Simulation summary

HSE06 run on cubic Ba2BiTaO6 finished: calculated minimum direct energy gap = 3.777 eV; vs experiment: Ba2BiTaO6 (R-3): band gap = 3.2 eV (film, 40 nm, optical absorption)
PBE+D3(BJ) run on monoclinic NaSi (sodium silicide) (C2/c), (001)-plane biaxial strain: +2.4% finished: calculated minimum direct energy gap = 1.194 eV
RPBE run on TiSi2O6 (C2), -1.5% biaxial strain in the (001) plane finished: calculated minimum direct energy gap = 4.213 eV
GW (G₀W₀@PBE) run on wurtzite lithium bromide finished: calculated minimum direct energy gap = 7.570 eV; vs experiment: LiBr (Fm-3m): band gap = 7.6 eV